Computed values

Within r²SCAN+rVV10 fit to orders, Monte Carlo, chromium selenide bromide (CrSeBr) (No. 59) is found to have a Curie point from a fit to magnetic orderings of 195 K.
pyrochlore V2Lu2O7 (No. 227) was studied in r²SCAN+U fit to orders, Monte Carlo, where its Curie point from a fit to magnetic orderings equals 60 K. In the lab, it shows a Curie temperature of 74 K (pyrochlore).
MnCoNd2O6 (No. 15) (transition: Curie) was studied in r²SCAN+U fit to orders, Monte Carlo, where its Curie point from a fit to magnetic orderings equals 256 K.
Within r²SCAN+U fit to orders, Monte Carlo, V3CrO8 (No. 5) is found to have a Curie point from a fit to magnetic orderings of 145 K.
Mn3NiAc4O12 (No. 128) was studied in r²SCAN+U fit to orders, Monte Carlo, where its Curie point from a fit to magnetic orderings equals 709 K.
Ac2NiCrO6 (C2/m) was studied in r²SCAN+U fit to orders, Monte Carlo, where its Curie point from a fit to magnetic orderings equals 129 K.
Within r²SCAN+rVV10 fit to orders, Monte Carlo, CrTeI (Pmmn) is found to have a Curie point from a fit to magnetic orderings of 252 K.
Within r²SCAN fit to orders, Monte Carlo, Mn3NiLa2Ca6Ge4O24 (No. 148) (transition: Curie) is found to have a Curie point from a fit to magnetic orderings of 72 K.
Mn5O8 (No. 148) (transition: Curie) was studied in r²SCAN+U fit to orders, Monte Carlo, where its Curie point from a fit to magnetic orderings equals 286 K.
Within r²SCAN+U fit to orders, Monte Carlo, double perovskite lanthanum nickel manganite (No. 14) is found to have a Curie point from a fit to magnetic orderings of 271 K. In the lab, it shows a Curie temperature of 288 K (roughly, by SQUID magnetometry, on a single crystal).
Within r²SCAN+rVV10 fit to orders, Monte Carlo, CrTeBr (No. 109) is found to have a Curie point from a fit to magnetic orderings of 180 K.